Calculated properties

[DFT-PBEsol] Ni7Si4 in P-6m2, Ga substituting for Si (11-fold site), 25% Ga: lattice constant a = 3.857 Å, lattice constant c = 9.743 Å, mean distance from the doped site to its 11 nearest neighbours = 2.473 Å, change in volume per atom = 2.336 %
[DFT (r2SCAN)] NaMgBO3 in C2/c, Li substituting for Na, 1 in 6: lattice constant a = 4.982 Å, lattice constant b = 8.788 Å, lattice constant c = 5.478 Å, mean distance from the doped site to its 8 nearest neighbours = 2.403 Å, change in volume per atom = -0.873 %
[DFT-PBE] Pt3Ni4 in C2/m, No. 12: lattice constant a = 11.41 Å, lattice constant b = 2.695 Å, lattice constant c = 6.411 Å, density = 14.76 g/cm³, mean distance to the nearest neighbour = 2.534 Å, β of the conventional cell = 110.6 °
[DFT (r2SCAN)] GaP: lattice constant a = 5.452 Å [experimental value: a = 5.451 Å (powder X-ray diffraction)]
[DFT-PBEsol] Ni2CdO4 in I4_1/a, No. 88, Al replacing Cd, substitution level 1/4: lattice constant a = 5.812 Å, lattice constant c = 8.615 Å, mean distance from the doped site to its 4 nearest neighbours = 1.818 Å, change in volume per atom = -3.476 %
[DFT-PBEsol] Ti3CN2 in Immm, No. 71: lattice constant a = 2.994 Å, lattice constant b = 4.227 Å, lattice constant c = 8.993 Å, density = 5.358 g/cm³, mean distance to the nearest neighbour = 2.111 Å, shortest distance between two atoms = 2.108 Å
[DFT-PBE] Co2NiSi6 in C2/m, No. 12, Cu replacing Ni, substitution level 1/4: lattice constant a = 5.396 Å, lattice constant b = 5.384 Å, lattice constant c = 8.509 Å, mean distance from the doped site to its 8 nearest neighbours = 2.397 Å, change in volume per atom = 0.689 %
[PBE+D3(BJ)] FeNbSe4 in Cm, No. 8: lattice constant a = 12.63 Å, lattice constant b = 3.376 Å, lattice constant c = 5.571 Å, density = 6.568 g/cm³, mean distance to the nearest neighbour = 2.439 Å, β of the conventional cell = 98.46 °
[DFT-PBEsol] TaNbC2 in Pmma, Pb substituting for Nb, 1 in 8: lattice constant a = 5.358 Å, lattice constant b = 3.104 Å, lattice constant c = 5.380 Å, mean distance from the doped site to its 6 nearest neighbours = 2.341 Å, change in volume per atom = 2.122 %
[rev-vdW-DF2] HfSeTe in P-6m2, No. 187, Ta replacing Hf (next to 6 Te), dopant: Ta, 12.5%: lattice constant a = 3.722 Å, lattice constant c = 13.50 Å, mean distance from the doped site to its 6 nearest neighbours = 2.818 Å, change in volume per atom = -1.399 %
[DFT (LDA)] Ti2HfCN2 in P-3m1, No. 164, Mo replacing Ti, substitution level 1/8: lattice constant a = 3.075 Å, lattice constant c = 7.394 Å, mean distance from the doped site to its 6 nearest neighbours = 2.182 Å, change in volume per atom = 0.290 %
[DFT-PBEsol] ordered Cd0.5Zn0.5O in P3m1, No. 156: lattice constant a = 3.373 Å, lattice constant c = 5.630 Å
[DFT-PBE] TiTaSiGe in Pmm2, No. 25: lattice constant a = 2.970 Å, lattice constant b = 4.204 Å, lattice constant c = 5.156 Å
[DFT-PBE] ZrTiSi4 in F222: lattice constant a = 4.966 Å, lattice constant b = 8.492 Å, lattice constant c = 8.808 Å, density = 4.497 g/cm³, mean distance to the nearest neighbour = 2.608 Å, shortest distance between two atoms = 2.589 Å
[DFT-PBEsol] D022 TaGa3, Ge replacing Ga (site 1 of 2), substitution level 1/27: lattice constant a = 3.794 Å, lattice constant c = 8.669 Å, mean distance from the doped site to its 12 nearest neighbours = 2.818 Å, change in volume per atom = 0.250 %
[DFT-PBEsol] Ni3S4 in I4_1/amd, No. 141, Co replacing Ni (6-fold site), substitution level 1/12: lattice constant a = 6.569 Å, lattice constant c = 9.290 Å, mean distance from the doped site to its 6 nearest neighbours = 2.218 Å, change in volume per atom = -0.504 %